Calculated properties

Task: estimate the PBE+U result for IrMn2Na3O6 in C2/m.
Answer: magnetic moment 0.67 μ_B/atom

Q: What does PBEsol give for Cd3MgSSe3 in R3m (sheared by +5.4% between the [1-100] and [11-20] axes)?
A: The orientationally averaged effective hole mass (harmonic average) is 0.264 m_0, the total energy per atom referenced to zero strain is 4.511 meV/atom and the shear stress τ is 0.994 GPa.

Q: What does PET-OMat-S (machine-learned potential) give for CoNi4Si4Ti3 in Pm (remark: without LO-TO splitting)?
A: The highest Γ-point phonon frequency is 447 cm⁻¹.

Q: What does rev-vdW-DF2 give for a freestanding sheet of CdO2Pb (+1% equibiaxial in-plane strain)?
A: The electron band mass is 0.71 m_0.

Task: estimate the PBEsol result for a freestanding sheet of Cl2Fe (keeping the FeBr2 lattice).
Answer: magnetic moment 1.33 μ_B/atom

Task: estimate the PBE result for CdPbSeTe in P3m1.
Answer: orientationally averaged effective hole mass (harmonic average) 0.550 m_0

Task: estimate the PET-OMAD-S (machine-learned potential) result for HfMo3N6W2 in P-3m1 ((11-20) biaxial strain, ε = +1.5%).
Answer: total energy per atom referenced to zero strain 9.418 meV/atom and mean in-plane stress σ∥ (positive = tensile) 9.650 GPa

Task: estimate the PBE result for BiNa2NdSb in P4/nmm.
Answer: magnetic moment 0.71 μ_B/atom

Q: What does optB88-vdW give for a freestanding sheet of Sb2Se3?
A: The ionization potential is 5.89 eV.

In experiments on unstrained Fe3N (P6322), the volume is 10.58 Å³/atom (diffraction).
Q: What does MACE-MPA-0 (machine-learned potential) give for Fe3N in P6322 (+2% biaxial strain in the (11-20) plane)?
A: The mean atomic volume is 10.5 Å³ per atom.

Q: What does HSE06@PBE give for Ge2SbTe5Y in P3m1 (uniaxially strained by +2.4% along [0001], zero transverse strain)?
A: The theoretical band-gap energy is 0.87 eV.

Q: What does PBEsol give for ZrMo3Fe3Si6 in Cmm2 (remark: not the ground state)?
A: The DOS near EF (about ±0.4 eV) is 0.644 states/eV per atom, the spin polarization near EF is -16.51 % and the max. atomic spin moment ms is 2.092 Bohr magnetons.